First-principles data

We ran PBEsol on the silver tantalum oxide AgTaO₃ (Pm3̄m, #221) and found that its atomic volume is 12.4 Å³/atom. When AgTaO3 (R3c) is measured, the volume is 12.10 Å³/atom (diffraction). When the bismuth ruthenium aluminum sulfide BiRuAl₂S₆ (R3, #146) (at 5 GPa) is calculated with r2SCAN, the N(E) within ~0.2 eV of EF is 0.454 states/eV per atom. We ran PBE on the hafnium nickel silicide HfNiSi (F4̄3m, #216) and found that its elastic tensor component C44 is 87.27 GPa, its isotropic Poisson ratio (VRH) is 0.260, its speed of sound (longitudinal, polycrystalline) is 5.409 km s⁻¹, its polycrystalline transverse sound velocity is 3.083 km s⁻¹ and its elastic Debye temperature θD is 403.0 K. We ran PBEsol on Cs₆OCl₄ (R3̄c, #167) and found that its me* is 0.39 m0. We ran PBE on zincblende AlAs (F4̄3m, #216) (-1% uniaxial strain along [111]) and found that its atomic volume is 23.4 Å³/atom. Experimentally, unstrained AlAs (F-43m) has a volume of 22.67 Å³/atom (diffraction). We ran MACE-MPA-0+D3(BJ) (machine-learned potential) on NaBiZr2O6 (R3) (+2% biaxial strain in the (10-10) plane, other dimensions held) and found that its energy relative to the unstrained structure is 8.744 meV/atom and its average in-plane stress (tensile positive) is 4.773 GPa. When WZ InP is calculated with PBE, the atomic volume is 26.7 Å³/atom. Experiment gives InP (F-43m) a volume of 25.03 Å³/atom (diffraction). We ran SevenNet-0 (machine-learned potential) on intermetallic WRu (P6̄m2, #187) and found that its elastic tensor component C11 is 270.8 GPa, its elastic tensor component C12 is 279.4 GPa, its elastic tensor component C13 is 249.3 GPa, its elastic tensor component C33 is 408.0 GPa and its elastic tensor component C44 is 37.56 GPa. We ran PBEsol on ZrSiC₂ (P6₃mc, #186) and found that its formation energy per atom is 0.00 eV atom⁻¹. When the cobalt titanium oxide Co₂Ti₂O₇ (Fdd2, #43) is calculated with PBE+U, the formation energy per atom is -2.40 eV atom⁻¹. When the cerium platinum silicide CePt₂Si₂ (P4/nmm, #129) is calculated with PBEsol, the N(E) within ~0.2 eV of EF is 1.192 states/eV per atom. We ran SevenNet-0 (machine-learned potential) on InAlGa₂N₃P (Pm, #6) (-1% biaxial strain in the (001) plane) and found that its energy relative to the unstrained structure is 1.517 meV/atom and its average in-plane stress (tensile positive) is -1.671 GPa. When the cesium copper chloride CsCu₂Cl₃ (Cmcm, #63) is calculated with PBEsol0, the calculated direct band gap is 4.318 eV. Experiment gives CsCu2Cl3 (Cmcm) an optical gap of 4.33 eV (film, 90 K, optical absorption). When Na₂FI (R3̄m, #166) is calculated with r2SCAN, the ⟨ε∞⟩ is 2.797. We ran PBE on the cobalt hafnium germanide Co₄Hf₄Ge₇ (I4/mmm, #139) (-0.5% biaxial strain in the (001) plane) and found that its atomic volume is 15.0 Å³/atom. When GeSiO₄ (P2₁, #4) is calculated with PBEsol (remark: doubtful), the mean distance to the closest neighbouring atom is 1.665 angstrom. When bcc Al is calculated with r2SCAN (remark: doubtful), the ΔE vs. FCC is 124.8 meV/atom. When CdHgCl₂Br₂ (P2₁/m, #11) (P21/m order with 67% unlike pairs) is calculated with LDA (remark: doubtful: it includes the strain energy of another functional's geometry), the relative energy vs. the P21/m ordering with 0% heteroatomic pairs is 0.371 meV/atom. We ran LAK on orthorhombic LaYO₃ (Pnma, #62) (started as Pnma) (remark: doubtful: it includes the strain energy of another functional's geometry) and found that its formation energy per atom is -3.86 eV atom⁻¹. When the tin sulfide SnS₂ (I4/m, #87) is calculated with PBEsol, the calculated direct band gap is 0.267 eV. When SnS2 (P-3m1) is measured, the smallest direct gap is 2.88 eV (optical measurement). We ran r2SCAN on CsCl-type TiPt (at 9 GPa) and found that its N(E) within ~0.2 eV of EF is 1.265 states/eV per atom and its mean Fermi speed is 4.225 10⁵ m/s. When the tantalum arsenide TaAs (P6₃mc, #186) is calculated with MACE-MPA-0 (machine-learned potential), the atomic volume is 18.7 Å³/atom. We ran LDA on Hf₃VCN₃ (Amm2, #38) and found that its calculated band-gap energy is 0.00 eV. When AuAlSSe (Cc) is calculated with r2SCAN, the average of the 4 shortest interatomic distances from the Au site is 2.729 angstrom.